Calculated properties

DFT (r2SCAN) predicts that mercury iron sulfide (HgFe2S4) in #111 has a net magnetization of 0.00 μ_B/atom.
hybrid DFT (HSE06) predicts that SrAu2SnS4 in I222 has a computed direct band gap of 1.86 eV.
GW (G0W0@r²SCAN) predicts that lithium metaborate (LiBO2) in #122 has a computed energy band gap of 10.83 eV. Measurements on LiBO2 (P21/c) find an optical gap of 7.56 eV (vacuum-UV transmission cutoff).
r²SCAN+U gives Rb2HgVCl6 in P-3m1 a net magnetization of 0.00 μ_B/atom.
DFT (r2SCAN) predicts that Li2CuAuO4 in Cmme has a net magnetization of 0.00 μ_B/atom.
DFT (r2SCAN) gives strontium thorium vanadium oxide (SrThV2O8) in #119 a formation energy of -3.23 eV atom⁻¹.
TASK gives lithium silver oxide (LiAgO) in #139 an excess of the minimum direct energy gap over E_g (DFT, TASK functional) of 0.54 eV.
DFT-PBE predicts that LiMnSe2 in P-6m2 has a formation energy of -0.62 eV atom⁻¹.